First-principles data

* UMnO4 [Imma], Cu-on-Mn substitution, substituted fraction x = 1/4: M06-SX (remark: doubtful) computed largest gap near EF 0.690 eV, computed ε(lowest unoccupied) − ε(highest occupied) 0.690 eV, total magnetic moment per cell 14 Bohr magnetons, maximum site-projected spin moment 4.472 Bohr magnetons
* Cs2Mn3Te4 [Ibam]: HSE06 (remark: not the ground state) computed largest gap near EF 2.007 eV, computed ε(lowest unoccupied) − ε(highest occupied) 2.007 eV, maximum site-projected spin moment 4.663 Bohr magnetons
* WAlO4 [C2/m], P-on-O substitution (site 3 of 3), substituted fraction x = 1/24: r²SCAN (remark: doubtful) computed largest gap near EF 0.912 eV
* chromium(V) fluoride (CrF5) [Pbcm]: HSEsol (remark: doubtful) computed largest gap near EF 2.853 eV
* In2Ga3P3S3 [Pm], neutral interstitial S, 33-atom supercell: DD-RSH-CAM computed largest gap near EF 2.417 eV, computed ε(lowest unoccupied) − ε(highest occupied) 2.417 eV
* palmierite-type Ba3Nb2O8: HSE06 computed largest gap near EF 6.159 eV, computed ε(lowest unoccupied) − ε(highest occupied) 6.159 eV
* Y3PO3 [P-1], F substituting for O (site 3 of 3), 1 in 12: LDA computed largest gap near EF 1.119 eV, computed ε(lowest unoccupied) − ε(highest occupied) 0.000 eV
* ordered Sn0.1Ge0.3Si0.6 [I-4m2], B-on-Si substitution (next to 2 Ge and 2 Si), substituted fraction x = 1/30: HSE06 computed largest gap near EF 0.610 eV, computed ε(lowest unoccupied) − ε(highest occupied) 0.000 eV
* InCrBF6 [P1], Cu-on-Cr substitution, substituted fraction x = 1/4: HSE06 computed largest gap near EF 2.339 eV, computed ε(lowest unoccupied) − ε(highest occupied) 1.010 eV, total magnetic moment per cell 13 Bohr magnetons, maximum site-projected spin moment 3.702 Bohr magnetons
* Hg2TeBr3 [P21/c], neutral missing Hg atom (4-fold site), 24-atom supercell: rVV10 computed largest gap near EF 0.960 eV, computed ε(lowest unoccupied) − ε(highest occupied) 0.960 eV; vs experiment: undoped Hg2TeBr3 (P21/c): band gap 2.03 eV (optical absorption edge)
* GaAl5P3As3 [Pm]: PBEsol0 computed largest gap near EF 2.661 eV, computed ε(lowest unoccupied) − ε(highest occupied) 2.661 eV
* 2H-tungsten(IV) telluride, Ir-on-W substitution, substituted fraction x = 1/8: HSE06 computed largest gap near EF 0.351 eV, computed ε(lowest unoccupied) − ε(highest occupied) 0.000 eV; vs experiment: WTe2 (1T'): band gap 0.06 eV (monolayer, film, epitaxial, approximate, spin-orbit gap, STS and ARPES)
* iron difluoride (FeF2) [Pa-3]: HSE06 computed largest gap near EF 3.315 eV, computed ε(lowest unoccupied) − ε(highest occupied) 3.315 eV, maximum site-projected spin moment 3.754 Bohr magnetons; vs experiment: FeF2 (rutile, P42/mnm): ordered moment 4.05 μB (powder, for Fe, neutron diffraction)
* MnBi2Se4 [I41/amd]: HSE06 computed largest gap near EF 1.739 eV, computed ε(lowest unoccupied) − ε(highest occupied) 1.739 eV, maximum site-projected spin moment 4.417 Bohr magnetons; vs experiment: MnBi2Se4 (C2/m): ordered moment 3.45 μB (single crystal, for Mn, 4.2 K, single-crystal neutron diffraction)
* Ca3WO6 [R-3], S substituting for O (site 2 of 2), 1 in 24: GGA-PBEsol computed largest gap near EF 2.557 eV, computed ε(lowest unoccupied) − ε(highest occupied) 2.557 eV; vs experiment: undoped Ca3WO6 (P21/c): band gap 3.6 eV (powder, diffuse reflectance)
* Mg2SeI2, Te-on-Se substitution in a sheet, substituted fraction x = 1/9: HSE06 computed largest gap near EF 3.459 eV, computed ε(lowest unoccupied) − ε(highest occupied) 3.459 eV
* Ba2HfTe4 [P21/m], neutral missing Ba atom (site 1 of 2), 28-atom supercell: TASK computed largest gap near EF 2.632 eV, computed ε(lowest unoccupied) − ε(highest occupied) 0.000 eV
* titanite-type CaGe2O5 [C2/c], Mg-on-Ge substitution (4-fold site), x_Mg = 25%: HSEsol computed largest gap near EF 2.236 eV, computed ε(lowest unoccupied) − ε(highest occupied) 1.008 eV, total magnetic moment per cell 2 Bohr magnetons, maximum site-projected spin moment 0.638 Bohr magnetons
* MnN2Cl2 [C2/m], neutral Cl antisite on the N site, 35-atom supercell: HSE06 (remark: not the ground state) computed largest gap near EF 4.310 eV, computed ε(lowest unoccupied) − ε(highest occupied) 4.310 eV, total magnetic moment per cell 37 Bohr magnetons, maximum site-projected spin moment 4.617 Bohr magnetons
* Rb2TeN2 [C2/c], O-on-N substitution, substituted fraction x = 1/12: GGA-PBEsol computed largest gap near EF 0.905 eV, computed ε(lowest unoccupied) − ε(highest occupied) 0.905 eV
* half-Heusler HfRhAs, Y-on-Hf substitution, substituted fraction x = 1/8: HSE06 computed largest gap near EF 0.951 eV, computed ε(lowest unoccupied) − ε(highest occupied) 0.000 eV
* stannite CZGeS [I-42m], Ca-on-Cu substitution, substituted fraction x = 1/10: HSE06 computed largest gap near EF 1.355 eV, computed ε(lowest unoccupied) − ε(highest occupied) 0.000 eV; vs experiment: undoped Cu2ZnGeS4 (stannite, I-42m): band gap 2.25 eV (300 K, direct)
* Al3NP2 [P3m1]: r2SCAN0 computed largest gap near EF 1.930 eV, computed ε(lowest unoccupied) − ε(highest occupied) 1.930 eV
* Bi3AsS3 [P21/m], Sn-on-As substitution, substituted fraction x = 1/4: SCAN+rVV10 computed largest gap near EF 0.399 eV, computed ε(lowest unoccupied) − ε(highest occupied) 0.000 eV